C4H14Cl2CoN2O6 (P21/c): calculated and measured properties

Volume: calculated: GGA-PBEsol 9.931 Å³/atom; HISS 10.76 Å³/atom; r²SCAN 10.07 Å³/atom; PET-OMat-S (machine-learned potential) 10.9 Å³/atom; HSE06 10.95 Å³/atom | expt.: 10.00 Å³/atom (120 K, diffraction); 9.65 Å³/atom (293 K, diffraction)